* RbClO3 (space group R3m, #160): PBE0 heat of formation -0.69 eV per atom; vs experiment: formation enthalpy -392.4 kJ/mol (298 K)
* NaCl-type YbS: revPBE+D3 heat of formation -2.31 eV per atom; vs experiment: formation enthalpy -97.9 kcal/mol (298 K)
* Nb5Ga3 (space group I4/mcm, #140): DFT-PBEsol heat of formation -0.37 eV per atom; vs experiment: formation enthalpy -212 kJ/mol, or -0.275 eV per atom (give or take 0.018, by direct synthesis calorimetry)
* Hf2InC MAX phase (space group P6_3/mmc, #194): revPBE+D3 heat of formation -0.76 eV per atom
* Li2PbGeS4 (space group I-42m, #121): DFT-PBEsol heat of formation -0.84 eV per atom
* Sm4GaSbS9 (space group Aea2, #41): OFR2 heat of formation -1.69 eV per atom
* Cr2GeC MAX phase (space group P6_3/mmc, #194): DFT-PBE heat of formation -0.09 eV per atom
* PbCl2-type BaI2: B3LYP heat of formation -2.07 eV per atom; vs experiment: formation enthalpy -602 kJ/mol (298 K)